First-principles data

PET-OMAD-S (machine-learned potential) predicts that B-Ta2O5 in #15 has an atomic volume of 12.0 Å^3/atom. Measurements on Ta2O5 (Pmmm) find a volume of 12.73 Å³/atom (diffraction).
MN12-SX gives K2Te in Fm-3m a theoretical minimum vertical band gap of 2.257 eV.
r2SCAN gives Ni3Pb in P63/mmc a heat of formation of 0.17 eV atom⁻¹.
HSE06+BSE predicts that Li2GaBS4 in #82 (same cell size and shape as Li2ScBS4) has a ground-state direct-exciton binding energy of 0.639 eV, a lowest bright exciton energy of 3.974 eV and a BSE refractive index at 589 nm of 2.428.